Computed values

compound & symmetry & system & functional & energy of formation [eV per atom] & measured \\
\hline
monoclinic Tl5Cu14Se10 & C2/m, #12 & - & r2SCAN+rVV10 & -0.25 & - \\
ZrNbB2 & Amm2 & - & r2SCAN & -0.79 & - \\
CaMg31Ge16 & I-43m & - & B3LYP & -0.42 & - \\
Mn2FeAl & Imm2 & - & r2SCAN & -0.16 & - \\
monoclinic samarium orthoantimonate & P21/c, #14 & - & r2SCAN & -2.59 & - \\
Ti3GaC & Pm-3m & - & r2SCAN & -0.70 & - \\
rhombohedral PrCuAl2 & R-3m, #166 & - & r2SCAN & -0.46 & - \\
hexagonal NdHBr2 & P63/mmc, #194 & - & r2SCAN+rVV10 & -1.77 & - \\
orthorhombic Pr3SiS2 & Immm, #71 & non-spin-polarized & r2SCAN+rVV10 & -1.87 & - \\
tetragonal CaNi4Ga2 & I4/mcm, #140 & - & r2SCAN & -0.36 & - \\
tetragonal SrPr4Sn15 & P4/mmm, #123 & - & r2SCAN & -0.47 & - \\
orthorhombic SrPd2In & Pnma, #62 & - & r2SCAN+rVV10 & -0.65 & - \\
hexagonal Ho6RhSb2 & P-62m, #189 & - & r2SCAN+rVV10 & -0.90 & - \\
rhombohedral In2(CN2)3 & R-3c, #167 & - & r2SCAN+rVV10 & -0.07 & - \\
Mg2Rh3Si & Cmmm & - & r2SCAN & -0.76 & - \\
orthorhombic La3Ag4Si4 & Immm, #71 & - & r2SCAN & -0.53 & - \\
monoclinic Ba7In2Se6F8 & C2/m, #12 & - & r2SCAN & -2.99 & - \\
Hf4MnN2 & Cmcm & - & r2SCAN & -1.14 & - \\
laitakarite (Bi4Se3) & R-3m & - & optB86b-vdW & -0.27 & - \\
monoclinic Y2NiF8 & C2/m, #12 & - & r2SCAN+U & -3.85 & - \\
tetragonal OsGa3 & P42/mnm, #136 & - & r2SCAN+rVV10 & -0.27 & formation enthalpy -110 kJ/mol (298 K, direct synthesis calorimetry) \\
orthorhombic Ca3CdO4 & Cmmm, #65 & - & r2SCAN & -2.75 & - \\
LuBiO3 & R3c & - & HSE06 & -2.35 & - \\
monoclinic Ba2Pt2In & C2/c, #15 & - & r2SCAN+rVV10 & -0.84 & - \\